DFT results

PET-OMat-S (machine-learned potential) run on Li2BrI (P4/mmm) finished: ΔEf = -1.5 eV atom⁻¹
HSE06 run on intermetallic Co6NiPd (No. 6), Pm order with 56% unlike pairs (remark: doubtful: it includes the strain energy of another functional's geometry) finished: ΔEf = -0.1 eV atom⁻¹
LDA run on Pb2Hg3SnS6 (lead mercury tin sulfide) (No. 156) finished: ΔEf = -0.4 eV atom⁻¹
PBEsol run on intermetallic BaMg2Cu3 (No. 123) finished: ΔEf = 0.1 eV atom⁻¹
LDA run on Cu2InGaSe4 (copper indium gallium selenide) (No. 82) finished: ΔEf = -0.3 eV atom⁻¹
PBEsol run on Sb2Te3 (No. 167) finished: ΔEf = 0.0 eV atom⁻¹ [expt.: Sb2Te3 (R-3m): formation enthalpy -59.05 kJ/mol (powder, 298 K, EMF with glycerol electrolyte)]
HSE06 run on LaAlSe3 (lanthanum aluminum selenide) (No. 167) finished: ΔEf = -1.5 eV atom⁻¹
MACE-MPA-0 (machine-learned potential) run on intermetallic MoRu3Co2 (No. 187) finished: ΔEf = 0.1 eV atom⁻¹
PET-OMat-S (machine-learned potential) run on NaBaAgGeS4 (No. 82) finished: ΔEf = -1.0 eV atom⁻¹
PBEsol run on Cd3N (cadmium nitride) (No. 187) finished: ΔEf = 0.5 eV atom⁻¹
RPA@PBEsol run on FeIrMnGa (F-43m) (remark: doubtful: it includes the strain energy of another functional's geometry) finished: ΔEf = -0.3 eV atom⁻¹
rMS-RPBEl run on In3Al2P2Sb3 (No. 160) finished: ΔEf = -0.2 eV atom⁻¹
GAM run on intermetallic ZrFeCo4 (No. 216) finished: ΔEf = -0.1 eV atom⁻¹
r2SCAN run on Fe2Pd3Au (P4/mmm), spins ferromagnetic (remark: doubtful: it includes the strain energy of another functional's geometry) finished: ΔEf = -0.1 eV atom⁻¹
rev-vdW-DF2 run on ZrMn2 Laves phase, spins ferromagnetic finished: ΔEf = -0.2 eV atom⁻¹ [expt.: ZrMn2 (P63/mmc): formation enthalpy -66.6 kJ/mol, or -0.2301 eV/atom (high-temperature drop calorimetry)]
r2SCAN+D3(BJ) run on SnTiS2Se2 (P-1) finished: ΔEf = -0.9 eV atom⁻¹
PBEsol run on Ir3Ge4 (iridium germanide) (No. 166) finished: ΔEf = -0.2 eV atom⁻¹
r2SCAN run on intermetallic ErTi2Ga4 (No. 139) (remark: doubtful: it includes the strain energy of another functional's geometry) finished: ΔEf = -0.6 eV atom⁻¹
HSE06 run on intermetallic WIn8 (No. 139) finished: ΔEf = 0.4 eV atom⁻¹
HSE06 run on V3Nb7 (C2/m) finished: ΔEf = 0.1 eV atom⁻¹
HSE06 run on HfGeW2Si2 (No. 38) finished: ΔEf = 0.1 eV atom⁻¹
PBEsol run on Ba2MgHgAs4 (barium magnesium mercury arsenide) (No. 119) finished: ΔEf = -0.7 eV atom⁻¹
PET-MAD-S 1.6 (machine-learned potential) run on RbMgAuTe2 (rubidium magnesium gold telluride) (No. 119) finished: ΔEf = -0.9 eV atom⁻¹
RPA@PBEsol run on quaternary Heusler MnRhCoSn (F-43m) (remark: doubtful: it includes the strain energy of another functional's geometry) finished: ΔEf = -0.4 eV atom⁻¹
HSE06 run on Pd3ZrSSe4 (P3m1) (remark: doubtful: it includes the strain energy of another functional's geometry) finished: ΔEf = -0.6 eV atom⁻¹
HSE06 run on KScBi2O6 (potassium scandium bismuth oxide) (No. 146), R3 order with 50% unlike pairs finished: ΔEf = -1.8 eV atom⁻¹
BEEF-vdW run on SrMnWO6 (strontium manganese tungsten oxide) (No. 149) finished: ΔEf = -2.4 eV atom⁻¹
MACE-MPA-0+D3(BJ) (machine-learned potential) run on AlGa3Te3Se (No. 8) finished: ΔEf = -0.4 eV atom⁻¹
SevenNet-0 (machine-learned potential) run on In2Al2As3Sb (No. 42) finished: ΔEf = -0.3 eV atom⁻¹
HSE06 run on intermetallic ScPt2Ga (No. 63) (remark: doubtful: it includes the strain energy of another functional's geometry) finished: ΔEf = -1.2 eV atom⁻¹
BLYP run on Cd3Zn4SSe6 (No. 8) (remark: doubtful: it includes the strain energy of another functional's geometry) finished: ΔEf = -0.7 eV atom⁻¹
PBEsol run on InMoW2Se3 (indium molybdenum tungsten selenide) (No. 11) finished: ΔEf = -0.3 eV atom⁻¹